[the Bethe-Salpeter equation (on r2SCAN's bands)] Si3O6S (Cm): BSE binding energy of the lowest singlet exciton = 3.017 eV, splitting between the lowest singlet and the first non-dark singlet = 560 meV, exciton singlet–triplet splitting = 1213.3 meV
[r2SCAN meta-GGA] In3GaPa12N24 (Cm): B0 = 187 GPa
[r2SCAN meta-GGA] LiSc2O3 (C2/m): crystallographic density Dx = 3.89 g cm⁻³, E_hull (compound itself excluded from the hull) = 56 meV/atom, E_coh = 6.21 eV atom⁻¹, DOS(EF) = 0.33 per eV per atom
[HSE06 with spin-orbit coupling] BeInGaSnAs4 (I-4): DOS effective mass of electrons in the n region = 0.26 m0, computed difference between the lowest direct and fundamental band gaps (E_dir − Eg) = 0.00 eV
[r2SCAN meta-GGA] Bi3Mg2Ta3O14 (P1): crystallographic density Dx = 8.15 g cm⁻³, E_hull (compound itself excluded from the hull) = 19 meV/atom, E_coh = 5.84 eV atom⁻¹
[r2SCAN meta-GGA] NaFe(SeO3)2 (P-3m1): B0 = 52 GPa
[r2SCAN meta-GGA] Li2Zn3GeP4(111) slab (P-42m) (remark: may be polar): surface energy per unit area = 0.73 J/m²
[HSE06 hybrid DFT] KMgP (P4/nmm): computed E_gap = 2.58 eV
[r2SCAN meta-GGA] CaN4 (Pnma): B0 = 58 GPa
[r2SCAN+rVV10] tungstenite (tungsten disulfide) (P63/mmc), temperature: 300: four-phonon contribution to the total scattering rate of heat-carrying phonons at 300 K (BTE, r2SCAN) = 4.5 %, Λ50 at 300 K (phonon BTE, r2SCAN) = 372.1 nm
[r2SCAN's bands fitted to HSE06's (with spin-orbit coupling)] LaSb (lanthanum antimonide) (P-6m2): Eg used (HSE06+SOC, < 0 for band overlap) = 0.04 eV
[r2SCAN meta-GGA] ScTiB4 (Pmmm): G = 237 GPa, Young's modulus = 526 GPa
[r2SCAN meta-GGA] Ni14BeGe5 (P4/nmm): crystallographic density Dx = 9.07 g cm⁻³, E_hull (compound itself excluded from the hull) = 29 meV/atom, E_coh = 4.64 eV atom⁻¹, DOS(EF) = 0.36 per eV per atom
[r2SCANh] NaTaWO6 (P3): computed E_gap = 5.17 eV
[r2SCAN+rVV10] WSe2 (tungsten diselenide) (P-6m2), (0001)-oriented surface: surface energy per unit area = 0.19 J/m²
[r2SCAN+rVV10] AgInSe2 (silver indium selenide) (Cmmm): average volume per atom = 29.2 Å^3/atom; vs lab value: AgInSe2 (I-42d): volume 27.00 Å³/atom (diffraction)
[r2SCAN+U] TiWO5 (Cm): ion-clamped dielectric constant = 4.71, lowest optical phonon frequency at Γ = 95 cm⁻¹, maximum zone-center phonon frequency with LO-TO splitting = 1021 cm⁻¹, ω_min of the polar optical modes = 95 cm⁻¹, birefringence in the static limit = 3.47
[r2SCAN meta-GGA] In7B6Se6 (R-3): average volume per atom = 26.7 Å^3/atom
[r2SCAN+D4] Sb8Se3(01-18) slab (R-3m) (remark: perhaps lowered by a distortion): surface energy per unit area = 0.46 J/m²
[GGA-PBEsol] Ta3Ru2 (R-3m): ΔHf = -0.28 eV atom⁻¹
[r2SCAN meta-GGA] Al3B8 (P6/mmm): G = 122 GPa, Young's modulus = 299 GPa
[r2SCAN+rVV10] Tl3InTeSe3 (Cm): crystallographic density Dx = 7.71 g cm⁻³, E_hull (compound itself excluded from the hull) = 26 meV/atom, E_coh = 3.01 eV atom⁻¹
[HSE06 hybrid DFT] CsInSb2As2 (C2221): computed Eg^dir = 1.53 eV
[Boltzmann equation in r2SCAN] Tl2MgNiAl10F36 (P-1), temperature: 300 (remark: without scattering by spins): avg. lattice thermal conductivity (LTC) at 300 K with the r2SCAN meta-GGA = 2.6 W/mK, lowest principal lattice thermal conductivity at 300 K from the phonon Boltzmann equation with r2SCAN force constants = 2.25 W/mK, κph anisotropy ratio (max/min, 300 K, r2SCAN-BTE) = 1.34